{"compound": "TaWCN", "space_group": "Cm", "method": "PET-MAD-S 1.6 (machine-learned potential)", "volume per atom [Å3/atom]": 10.7}
{"compound": "ordered Ta₀.₇₅Nb₀.₂₅", "space_group": "Fm3̄m", "method": "r2SCAN", "volume per atom [Å3/atom]": 18.1}
{"compound": "K2BiSbO6", "space_group": "P4/mmm", "method": "SevenNet-l3i5 (machine-learned potential)", "volume per atom [Å3/atom]": 14.4}
{"compound": "RbKS₃", "space_group": "Cmc2₁", "method": "optB88-vdW", "volume per atom [Å3/atom]": 28.2}
{"compound": "FeB-type HfSi", "method": "MACE-MPA-0 (machine-learned potential)", "volume per atom [Å3/atom]": 17.0, "expt.": "volume = 16.97 Å³/atom (diffraction)"}
{"compound": "ZrTiGe₂Si₂", "space_group": "C2", "method": "r2SCAN", "volume per atom [Å3/atom]": 16.2}
{"compound": "CuAu-ordered In₀.₅Ga₀.₅Sb", "space_group": "P4̄m2", "method": "WC", "volume per atom [Å3/atom]": 32.1}
{"compound": "ordered Zr₀.₅Ti₀.₅O₂", "space_group": "P2/c", "method": "PET-OMat-S (machine-learned potential)", "volume per atom [Å3/atom]": 13.2}
{"compound": "LiTaO₃", "space_group": "Cmcm", "method": "PET-OMat-S (machine-learned potential)", "volume per atom [Å3/atom]": 14.3, "expt.": "LiTaO3 (R3c): volume = 10.56 Å³/atom (diffraction)"}
{"compound": "FeCoB", "space_group": "Fmmm", "method": "PBEsol", "volume per atom [Å3/atom]": 8.6}
{"compound": "HfGeO₄", "space_group": "P2/c", "method": "PBE+U", "volume per atom [Å3/atom]": 12.6, "expt.": "HfGeO4 (I41/a): volume = 10.34 Å³/atom (diffraction)"}
{"compound": "pseudobrookite MgTi₂O₅", "method": "SevenNet-l3i5 (machine-learned potential)", "volume per atom [Å3/atom]": 11.7, "expt.": "volume = 11.37 Å³/atom (diffraction)"}
{"compound": "RbAu5", "space_group": "P6/mmm", "method": "SevenNet-0 (machine-learned potential)", "volume per atom [Å3/atom]": 23.1, "expt.": "volume = 21.30 Å³/atom (diffraction)"}
{"compound": "ordered Cd₀.₅Hg₀.₅Te", "space_group": "P3m1", "method": "Stillinger-Weber (force field)", "volume per atom [Å3/atom]": 33.8}
{"compound": "RhCo", "space_group": "R3̄m", "method": "PBE", "volume per atom [Å3/atom]": 12.9}
{"compound": "ordered Hf₀.₅Zr₀.₅O₂", "space_group": "Pmmn", "method": "MACE-MPA-0+D3(BJ) (machine-learned potential)", "volume per atom [Å3/atom]": 11.3}
{"compound": "Ag3TaSe4", "space_group": "P-43m", "method": "PET-OMat-S (machine-learned potential)", "volume per atom [Å3/atom]": 30.9}
{"compound": "MnCoSn₂O₆", "space_group": "R3", "method": "rigid-ion Morse (force field)", "remark": "not the ground state", "volume per atom [Å3/atom]": 11.7}
{"compound": "CuAl₄", "space_group": "Immm", "method": "PET-MAD-S 1.6 (machine-learned potential)", "volume per atom [Å3/atom]": 14.8}
{"compound": "C15 YNi₂", "method": "PBEsol", "volume per atom [Å3/atom]": 14.7, "expt.": "volume = 15.04 Å³/atom (diffraction)"}
{"compound": "zinc-blende ZnO", "method": "PBEsol", "volume per atom [Å3/atom]": 11.8, "expt.": "ZnO (P63mc): volume = 11.90 Å³/atom (293 K, diffraction)"}
{"compound": "LaAgAl3", "space_group": "I4mm", "method": "PBE", "volume per atom [Å3/atom]": 21.3}
{"compound": "LaSc", "space_group": "Pmma", "method": "PET-OMat-S (machine-learned potential)", "volume per atom [Å3/atom]": 30.8}
{"compound": "CoCu", "space_group": "R3̄m", "method": "EAM (force field)", "volume per atom [Å3/atom]": 11.4}
{"compound": "MgSiO₃", "space_group": "R32", "method": "revPBE+D3", "volume per atom [Å3/atom]": 8.9, "expt.": "MgSiO3 (Pbca): volume = 10.40 Å³/atom (diffraction)"}
{"compound": "ordered Cd₀.₅Hg₀.₅S", "space_group": "Pmn2₁", "method": "Stillinger-Weber (force field)", "volume per atom [Å3/atom]": 25.0}
{"compound": "CsRbH₄P₂O₈", "space_group": "Pm", "method": "PBE", "volume per atom [Å3/atom]": 14.9}
{"compound": "Se", "space_group": "C2", "method": "LDA", "remark": "doubtful: it relaxed to a cell whose proportions differ from the given one's by over 8%", "volume per atom [Å3/atom]": 23.1, "expt.": "Se (P21/c): volume = 30.28 Å³/atom (diffraction)"}
{"compound": "HfN", "space_group": "I4/mmm", "method": "SevenNet-l3i5 (machine-learned potential)", "volume per atom [Å3/atom]": 11.7, "expt.": "HfN (Fm-3m): volume = 11.53 Å³/atom (diffraction)"}
{"compound": "Na₃BSe₃", "space_group": "C2/c", "method": "r2SCAN+D3(BJ)", "volume per atom [Å3/atom]": 22.5}
{"compound": "Rb₂O₆IBr", "space_group": "R3m", "method": "PBEsol", "volume per atom [Å3/atom]": 18.0}
{"compound": "Al3GaSb4", "space_group": "P-43m", "method": "PBE+D3(BJ)", "volume per atom [Å3/atom]": 29.1}